{"compound": "Co5WSi4", "space_group": "P4/mmm", "method": "HSE12s", "theoretical band gap [eV]": 0.0}
{"compound": "Cs1 Cu2 H3 O10 S2", "space_group": "C2/m, monoclinic", "method": "SevenNet-0 (machine-learned potential)", "energy of formation [eV/atom]": -1.2}
{"compound": "Ge2 Mn2 Yb1", "space_group": "I4/mmm, tetragonal", "system": "+1.6% (001) biaxial strain", "expt.": "unstrained Ge2 Mn2 Yb1 (I4/mmm): volume = 17.89 Å³/atom (diffraction)", "method": "PBEsol", "remark": "not the ground state", "volume [Å³/atom]": 16}
{"compound": "Co1 Cu5 Pt1", "space_group": "R3m, rhombohedral", "method": "HSEsol", "density of states within about 0.2 eV of the Fermi level [states/eV per atom]": 0.281, "spin polarisation near the Fermi level [%]": -14.66, "largest spin moment on one atom [μB]": 2.178}